Computed values

Compound & Space group & Case & Method & Remark & Result & lab value \\
\hline
In2NP & Pmm2, orthorhombic & neutral native In interstitial (In_i), 24-atom supercell, elemental reference states & PET-OMat-S (machine-learned potential) & - & formation energy 2.61 eV & - \\
Li4Sr3Si2N6 & C2/m & - & HSE06 & - & computed maximum bandgap in the neighbourhood of the Fermi energy 3.211 eV; computed occupied-unoccupied gap 3.211 eV & - \\
Cd4Hg3Se3Te4 & Cm, monoclinic & neutral Te vacancy defect (Vac_Te) (site 3 of 4), 42-atom supercell, elemental reference states & MACE-MPA-0 (machine-learned potential) & - & formation energy 1.17 eV & - \\
LaCu4In & F-43m, cubic & neutral La vacancy defect (Vac_La), 24-site supercell & r²SCAN & - & average outward relaxation of the first-neighbor shell around the defect -0.144 Å; maximum change in position of a host atom 0.468 Å & - \\
monoclinic ZnMoO4 & - & As atom occupying an O lattice site (As_O) (2-fold site), 1 in every 16 substituted & PBEsol+DMFT & - & largest paramagnetic-state d-shell local moment at long times 0.848 Bohr magnetons; largest unscreened (instantaneous) d-shell local moment 1.692 Bohr magnetons & - \\
CaSnO3 & R-3, rhombohedral & Nb atom occupying a Sn lattice site (Nb_Sn), 1 in every 8 substituted & r²SCAN & - & substitution energy E_sub -2.29 eV & - \\
LaNiRuGe2 & I-4m2, tetragonal & (100) surface, 10.2 Å slab & SOGGA & doubtful: it includes the strain energy of another functional's geometry & γ_surf 1.67 J/m2 & - \\
InGa2As3 & C2 & (100) surface, 6.1 Å film & HSE06 & - & computed band gap 0.94 eV & - \\
Zn7S5SeTe & R3m, rhombohedral & neutral antisite Se on the S sublattice (Se_S) (site 1 of 5), 42-atom supercell, elemental reference states & PBEsol & - & formation energy 0.28 eV & - \\
Hf4VC5 & I4/mmm & - & HSE06 & - & electronic DOS in a window of about ±0.2 eV centered on the Fermi energy 0.207 states/eV per atom & - \\
Zr6RhAs2 & P31m, trigonal & neutral Zr vacancy defect (Vac_Zr) (14-fold site), 27-site supercell & r²SCAN & - & electronic DOS in a window of about ±0.4 eV centered on the Fermi energy 0.759 states/eV per atom & - \\
K2RuCl4Br2 & I4/mmm, tetragonal & - & r²SCAN & - & formation energy per atom -1.40 eV per atom & - \\
IrIn2 & Fm-3m, cubic & - & PBEsol & - & bulk modulus B 121 GPa & - \\
ordered Mg0.5Zn0.5Si0.5Ge0.5O3 & Cm, monoclinic & - & HSE06 & - & average distance d_avg from Mg to the 8 nearest atoms 2.221 Å; average distance d_avg from Zn to the 8 nearest atoms 2.245 Å & - \\
Ti8CoNi3 & C2/m, monoclinic & - & MACE-MPA-0 (machine-learned potential) & - & GH 49.87 GPa; VRH Young's modulus 134.2 GPa; maximum phonon frequency at Γ (simulation cell) 301.7 cm⁻¹; mixing energy relative to Ti2Co and Ti2Ni in the I4/mmm structure 6.033 meV/atom; Poisson's ratio (Voigt–Reuss–Hill average) 0.346; aggregate compressional wave velocity VP 6.026 km s⁻¹ & - \\
ordered Sr0.5Ca0.5CrO4 & I-4m2, tetragonal & (100) surface, 3.7 Å slab & HSE06 & - & computed band gap 4.51 eV & - \\
Sn2HfSiO6 & R3, rhombohedral & - & HSE06 & - & computed maximum bandgap in the neighbourhood of the Fermi energy 2.969 eV; computed occupied-unoccupied gap 2.969 eV & - \\
Np4S3O & Pm-3m, cubic & - & PBEsol & - & electronic DOS in a window of about ±0.4 eV centered on the Fermi energy 2.543 states/eV per atom; spin polarisation near the Fermi level 75.31 %; GH 64.88 GPa; VRH Young's modulus 163.9 GPa; maximum phonon frequency at Γ (simulation cell) 344.0 cm⁻¹; largest on-site spin moment 3.192 Bohr magnetons & - \\
Ca2Mn2CuNiAs4 & I2_12_12_1, orthorhombic & - & N12 & doubtful: it includes the strain energy of another functional's geometry & mixing energy relative to Ca2Cu3NiAs4 and Ca2Mn3NiAs4 in the P-4m2 structure -39.51 meV/atom & - \\
Co3CuAl4 & P4/mmm, tetragonal & Ge atom occupying an Al lattice site (Ge_Al) (13-fold site), 1 in every 16 substituted & HSE06 & - & spin polarisation near the Fermi level 1.13 %; largest on-site spin moment 1.035 Bohr magnetons & - \\
LiRhS2 & P-3m1 & - & SOGGA & - & volume 15.1 Å^3/atom & - \\
Ga5AlAs2Sb4 & Pm, monoclinic & neutral Sb vacancy defect (Vac_Sb) (site 3 of 4), 24-site supercell & r²SCAN & - & average outward relaxation of the first-neighbor shell around the defect -0.143 Å; maximum change in position of a host atom 0.418 Å & - \\
TiInNi2O6 & R3, rhombohedral & - & WC & - & electronic DOS in a window of about ±0.4 eV centered on the Fermi energy 0.274 states/eV per atom; spin polarisation near the Fermi level 55.94 %; largest on-site spin moment 1.173 Bohr magnetons & - \\
V2CS & R-3m & I substituting for S, 1 in 7 & PBEsol & - & substitution energy E_sub 3.01 eV & - \\
Sr2SiF8 & C2/m, monoclinic & (001) surface, 4.4 Å slab & sX-LDA & - & computed minimum direct band gap 8.605 eV & - \\
Ba2SrAu & P4/mmm, tetragonal & neutral native Au interstitial (Au_i), 32-site supercell & r²SCAN & - & electronic DOS in a window of about ±0.4 eV centered on the Fermi energy 0.927 states/eV per atom & - \\
KCuO2 & Cmcm, orthorhombic & (100) surface, 11.2 Å slab & PET-MAD-S 1.6 (machine-learned potential) & - & γ_surf 0.30 J/m2 & - \\
FeGa3 & P4_2/mnm, tetragonal & - & LDA & doubtful: it includes the strain energy of another functional's geometry & formation energy per atom -0.32 eV per atom & formation enthalpy -99.2 kJ/mol (powder, 298 K, direct synthesis calorimetry) \\
ScHfAu4 & P4/mmm & (110) surface, 5.0 Å film & r²SCAN & - & γ_surf 1.22 J/m2 & - \\
SnBi2PbO6 & R3 & - & PBEsol & - & volume 15.8 Å^3/atom & - \\
SrMgCu2Zn2 & P-3m1 & - & SevenNet-0 (machine-learned potential) & - & GH 15.93 GPa; VRH Young's modulus 43.00 GPa; C11 84.28 GPa; C12 46.66 GPa; C13 28.55 GPa; C33 63.42 GPa & - \\
Pt4Cu5Ge & P-1 & (100) surface, 8.5 Å film & HSE06 & - & computed band gap 0.00 eV & - \\